First-principles data

La2AsBr2 (C2/m) by vdW-DF-cx → electronic DOS in a window of about ±0.4 eV centered on the Fermi energy 0.329 states/eV per atom
zinc-blende ZnTe, +2.25% shear deformation between [110] and [001] by OFR2 → energy relative to the unstrained structure 2.105 meV per atom, shear component of the stress tensor 0.745 GPa
Hf2GeN4 (I-42d), +2.4% strain along [001], no Poisson relaxation by DFT-PBEsol → energy relative to the unstrained structure 6.137 meV per atom, uniaxial normal stress (compression negative) 6.252 GPa
Zn2Cd3SeS4 (Cm) by DFT-r2SCAN (remark: without LO-TO splitting) → highest-frequency Γ mode without LO–TO splitting 313 cm^-1
TlNaCdO2 (C2/m) by MACE-MPA-0 (machine-learned potential) (remark: doubtful: the cell is unstable against strain in DFT) → G_H 9.96 GPa, VRH Young's modulus 26.71 GPa, Hill-averaged Poisson ratio 0.340, longitudinal sound speed in the polycrystalline material 2.516 km/s, transverse sound velocity v_t of the polycrystalline aggregate 1.238 km/s, θ_D^el 155.1 K
Ga2AlAsTe3 (Cm) by PBEsol0 → calculated lowest direct bandgap 1.338 eV
Si3GeTe4I4 (P1), (010) in-plane biaxial strain of -0.75% by vdW-DF-cx → calculated band gap 0.7 eV
In3GaSb4 (I-42m) by DFT-r2SCAN → formation enthalpy -0.2 eV/atom
La2HfZrO7 (Cm), at p = 15 GPa by DFT-PBEsol → average volume per atom 12 Å³ per atom
zinc-blende cadmium sulphide (F-43m) by DFT-r2SCAN (remark: without LO-TO splitting) → highest-frequency Γ mode without LO–TO splitting 228 cm^-1 [measured: CdS (F-43m): highest zone-centre phonon 246 cm⁻¹ (film, 4.1 nm, 100 K, in situ resonant Raman)]
InAl5As3P3 (P3m1), -2% biaxial strain in the (0001) plane by PET-OMAD-S (machine-learned potential) → average volume per atom 22 Å³ per atom
Sr2SiO4 (strontium orthosilicate) (Fddd) by r2SCAN+D4 (remark: doubtful) → m_h* (harmonic average over directions) 2.180 m_e
CaNi3ZnAl (P2/m) by DFT-r2SCAN → room-temperature resistivity 15 μΩ-cm
CsRbTlInTe2 (Pm) by PET-OMat-S (machine-learned potential) → bulk elastic modulus 10 GPa
Mg2Ga2S2Se3 (P-3m1) by rVV10 (remark: without LO-TO splitting) → highest-frequency Γ mode without LO–TO splitting 414 cm^-1
AgCd2InS4 (I-42m), at p = 6 GPa by WC → calculated band gap 0.7 eV